{"compound": "Au1 Hf2", "space_group": "I4/mmm", "system": "neutral hafnium-site vacancy (V_Hf), -0.75% biaxial (001) strain, 27-atom supercell, Hf-rich conditions", "method": "PET-OMAD-S (machine-learned potential)", "E_form [eV]": 2.86}
{"compound": "NbWS3Te", "space_group": "P3m1", "system": "Ga substituting for Nb, 1 in 4", "method": "PBE+D3(BJ)", "cell length a [angstrom]": 3.249, "unit cell dimension c [angstrom]": 12.96, "doped-site bond distance d_avg, averaged over the 3 nearest neighbours [angstrom]": 2.287, "lattice volume change on a per-atom basis [%]": 2.597}
{"compound": "In3GaSbP3", "space_group": "R3m", "method": "PBEsol", "calculated density [g cm⁻³]": 5.008, "average nearest-neighbor distance [angstrom]": 2.491, "cell length a [angstrom]": 8.365, "unit cell dimension c [angstrom]": 10.32, "average distance from P to its 4 nearest neighbors [angstrom]": 2.530, "average distance from Sb to its 4 nearest neighbors [angstrom]": 2.694}
{"compound": "Hf1 Nb1 O4", "space_group": "I41/amd", "method": "PBE", "cell length a [angstrom]": 5.036, "unit cell dimension c [angstrom]": 10.12, "calculated density [g cm⁻³]": 8.680, "average nearest-neighbor distance [angstrom]": 2.176, "average distance from Nb to its 8 nearest neighbors [angstrom]": 2.171}
{"compound": "Be1 Cd1 Te3 Zn1", "space_group": "Cc", "method": "PET-OMAD-S (machine-learned potential)", "cell volume per atom [Å³ per atom]": 27.7}
{"compound": "C2 K2 Pt1", "space_group": "P-3m1", "system": "(11-20) slab, film 5.1 angstroms in thickness", "method": "PBEsol", "valence band maximum below the vacuum level [eV]": 1.42}
{"compound": "Bi3 Sb1", "space_group": "Cm", "system": "(010) slab, film 6.8 angstroms in thickness", "method": "PBEsol", "remark": "doubtful: it includes the strain energy of another functional's geometry", "γ_surf [J/m2]": 0.46}
{"compound": "C1 Ge2 Si2 Sn1", "space_group": "P1", "system": "nitrogen dopant on a carbon site (N_C) (3-fold site), 1/6 substitution", "method": "r2SCAN", "density of states N(E) averaged over approximately E_F ± 0.4 eV [states/eV per atom]": 0.118}
{"compound": "β-TaNO", "space_group": "P21/c", "system": "(001) surface, 7.7 Å film", "method": "rSCAN", "remark": "doubtful: it includes the strain energy of another functional's geometry", "γ_surf [J/m2]": 1.80}
{"compound": "Sc2 Y1", "space_group": "R-3m", "system": "(11-20) slab, film 8.4 angstroms in thickness", "method": "PBEsol", "average nearest-neighbor distance [angstrom]": 3.141, "slab thickness between the outermost nuclei [angstrom]": 6.881, "shortest interatomic contact [angstrom]": 3.040}
{"compound": "TiSiN2O", "space_group": "P1", "system": "neutral N vacancy (next to 1 Si and 2 Ti), 30-atom cell", "method": "LDA", "mean radial shift ⟨Δr⟩ of the defect's first neighbours (negative if inward) [angstrom]": -0.128, "maximum change in position of a host atom [angstrom]": 0.244}
{"compound": "Cd5S4Se", "space_group": "Imm2", "system": "(100) surface, 6.2 Å film", "method": "HSE06@PBE", "valence band maximum below the vacuum level [eV]": 6.46}
{"compound": "3R-AgInO2", "system": "neutral oxygen-site vacancy (V_O), periodic cell with 28 atoms", "method": "PBE", "mean radial shift ⟨Δr⟩ of the defect's first neighbours (negative if inward) [angstrom]": -0.143, "maximum change in position of a host atom [angstrom]": 0.483}
{"compound": "Zn2PBr", "space_group": "R3m", "system": "S substituting for P, under +1% of biaxial strain in the (0001) plane (on the ordered crystal's own axes), 1 in 7", "method": "vdW-DF", "remark": "doubtful: it includes the strain energy of another functional's geometry", "energy of substitution [eV]": -0.33}
{"compound": "layered LiNbO2", "system": "(11-20) slab, film 7.2 angstroms in thickness", "method": "r2SCAN", "γ_surf [J/m2]": 2.41}
{"compound": "Hf1 N1", "space_group": "P63/mmc", "system": "(10-10) slab, film 5.5 angstroms in thickness", "method": "PBE", "γ_surf [J/m2]": 1.91}
{"compound": "F4 Pt1", "space_group": "Fdd2", "method": "PBE", "cell volume per atom [Å³ per atom]": 13.7, "experiment": "volume 12.71 Å³/atom (293 K, diffraction)"}
{"compound": "In4Se3S", "space_group": "Pmn21", "system": "sheet, 2 layers", "method": "HSE06@PBE", "computed E_g^dir [eV]": 1.814}
{"compound": "scotlandite (PbSO3)", "method": "PBE0@PBE", "computed largest spacing between adjacent energy levels near the Fermi level [eV]": 5.096, "computed ε(lowest unoccupied) − ε(highest occupied) [eV]": 5.096}
{"compound": "Au", "system": "(110) thin film, thickness ≈ 13 Å", "method": "PBEsol", "cell length a [angstrom]": 2.886, "b-axis lattice constant [angstrom]": 4.082, "average nearest-neighbor distance [angstrom]": 2.822, "separation of the outermost nuclei along the surface normal [angstrom]": 11.32}
{"compound": "TaZrS4", "space_group": "P2/m", "system": "neutral Ta-on-Zr antisite, 24-atom cell", "method": "r2SCAN", "density of states N(E) averaged over approximately E_F ± 0.4 eV [states/eV per atom]": 0.384}
{"compound": "Ga2 N1 P1", "space_group": "P3m1", "system": "(11-20) slab, film 3.5 angstroms in thickness", "method": "PBEsol", "valence band maximum below the vacuum level [eV]": 5.50}
{"compound": "Ru5 Ti1 W4", "space_group": "P4/mmm", "system": "tantalum dopant on a tungsten site (Ta_W) (site 1 of 2), 12.5% Ta doping", "method": "MS2", "density of states N(E) averaged over approximately E_F ± 0.4 eV [states/eV per atom]": 0.847}
{"compound": "Al1 La2 O6 Sc1", "space_group": "R-3", "system": "(11-20) slab, film 5.6 angstroms in thickness", "method": "MACE-MPA-0 (machine-learned potential)", "γ_surf [J/m2]": 0.94}
{"compound": "As3 Bi1 Mg6", "space_group": "R-3m", "method": "PBEsol", "density of states N(E) averaged over approximately E_F ± 0.4 eV [states/eV per atom]": 0.171}
{"compound": "rock-salt ScSb", "space_group": "Fm-3m", "system": "(001) surface, 14.7 Å film", "method": "PBE", "average nearest-neighbor distance [angstrom]": 2.898, "slab thickness between the outermost nuclei [angstrom]": 12.03, "shortest interatomic contact [angstrom]": 2.839}
{"compound": "Na1 Nb1 S1 Se1", "space_group": "P-6m2", "system": "(11-20) slab, film 3.4 angstroms in thickness", "method": "PET-MAD-S 1.6 (machine-learned potential)", "γ_surf [J/m2]": 0.97}
{"compound": "Br1 Mo1 S1", "space_group": "F-43m", "system": "(001) slab, film 10.1 angstroms in thickness", "method": "PBE", "EA [eV]": 4.28}
{"compound": "C2 Si1 Ta1", "space_group": "P63mc", "system": "neutral carbon-site vacancy (V_C) (next to 1 Si and 3 Ta), periodic cell with 32 atoms", "method": "PBE", "mean radial shift ⟨Δr⟩ of the defect's first neighbours (negative if inward) [angstrom]": -0.123, "maximum change in position of a host atom [angstrom]": 0.184}
{"compound": "Ca4 S5 Sr1", "space_group": "R-3m", "system": "(11-20) slab, film 4.0 angstroms in thickness", "method": "PBEsol", "valence band maximum below the vacuum level [eV]": 4.88}
{"compound": "NbMo", "space_group": "Cmm2", "system": "neutral Nb vacancy (site 3 of 3), 24-atom cell, Nb-rich", "method": "r2SCAN", "E_form [eV]": 3.65}
{"compound": "O3 Pd1 Sr2", "space_group": "Immm", "system": "neutral native strontium interstitial (Sr_i), periodic cell with 30 atoms", "method": "PBE", "computed largest spacing between adjacent energy levels near the Fermi level [eV]": 0.396, "computed ε(lowest unoccupied) − ε(highest occupied) [eV]": 0.088}